Within r²SCAN, CsPt2Al (I-42d) is found to have a mean atomic volume of 27.3 Å^3/atom.
Within r²SCAN+U, Mn3PdF8 (P2) is found to have a mean atomic volume of 13.2 Å^3/atom.
Within r²SCAN, MoFeBe (Imma) is found to have a mean atomic volume of 11.5 Å^3/atom.
Within r²SCAN, PdRuMoO6 (C2/c) is found to have a mean atomic volume of 13.0 Å^3/atom.
Within r²SCAN+rVV10, LiAlHO (Cm) is found to have a mean atomic volume of 9.1 Å^3/atom.
Nb6Mn6BeSi4B (P-62m) was studied in r²SCAN, where its mean atomic volume equals 13.8 Å^3/atom.
Y2WN4 (Pnma) was studied in r²SCAN, where its mean atomic volume equals 15.4 Å^3/atom.
Within r²SCAN, La2ScN3 (C2/m) is found to have a mean atomic volume of 16.0 Å^3/atom.
Ni2Pd3Ag (P4/mmm) was studied in r²SCAN, where its mean atomic volume equals 14.0 Å^3/atom.
Within r²SCAN, Pu5AgHg2 (I4/mcm) is found to have a mean atomic volume of 27.0 Å^3/atom.
Ba7Ir2O12(O2) (C2) was studied in r²SCAN, where its mean atomic volume equals 16.7 Å^3/atom.
Mg2NiP2 (I-42d) was studied in r²SCAN+rVV10, where its mean atomic volume equals 15.7 Å^3/atom.
Within r²SCAN+rVV10, HfSbPS6 (P-1) is found to have a mean atomic volume of 25.1 Å^3/atom.
GeNbSbO5 (Cmcm) was studied in r²SCAN+rVV10, where its mean atomic volume equals 12.9 Å^3/atom.
Co6GaGe (P-6m2) was studied in r²SCAN, where its mean atomic volume equals 11.4 Å^3/atom.
NbSeF2 (P-1) was studied in r²SCAN+rVV10, where its mean atomic volume equals 19.2 Å^3/atom.
Within r²SCAN+rVV10, Mo(NH3)F6 (Cm) is found to have a mean atomic volume of 10.6 Å^3/atom.
Within r²SCAN, Mn2Fe2Co (I4/mmm) is found to have a mean atomic volume of 12.4 Å^3/atom.
Ca3WInAs5 (Cm) (no spin) was studied in r²SCAN, where its mean atomic volume equals 25.1 Å^3/atom.
In the lab, V3O5 (P2/c) shows a volume of 10.24 Å³/atom (diffraction). Magnéli phase V3O5 (P2/c) was studied in r²SCAN+U, where its mean atomic volume equals 10.3 Å^3/atom.
Within r²SCAN+rVV10, NaSrAuHgAs2 (Pmma) is found to have a mean atomic volume of 24.5 Å^3/atom.
Within r²SCAN, Ca2ScAsS2 (I4/mmm) is found to have a mean atomic volume of 22.1 Å^3/atom.
SrCuSb2O5 (P4/mbm) was studied in r²SCAN, where its mean atomic volume equals 13.4 Å^3/atom.
PtSc2O4 (Cmce) (no spin) was studied in r²SCAN, where its mean atomic volume equals 12.4 Å^3/atom.
VPt2Sb3 (Pm) was studied in r²SCAN+rVV10, where its mean atomic volume equals 21.1 Å^3/atom.
LiMn4Ru2Pt4Cu (P4/mmm) was studied in r²SCAN, where its mean atomic volume equals 13.9 Å^3/atom.
Within r²SCAN, Sc2Ir2B (Pmc21) is found to have a mean atomic volume of 14.7 Å^3/atom.
Within r²SCAN, HfAl3Si (Immm) is found to have a mean atomic volume of 16.8 Å^3/atom.
SrGe2O4 (P-1) was studied in r²SCAN, where its mean atomic volume equals 15.3 Å^3/atom.
LaNb3Ga2B4 (P-6m2) was studied in r²SCAN, where its mean atomic volume equals 13.8 Å^3/atom.
Within r²SCAN, NaAlTe2 (C2/m) is found to have a mean atomic volume of 36.3 Å^3/atom.
Within r²SCAN+U+rVV10, CuCoO(AsO4) (Pnma) is found to have a mean atomic volume of 11.6 Å^3/atom.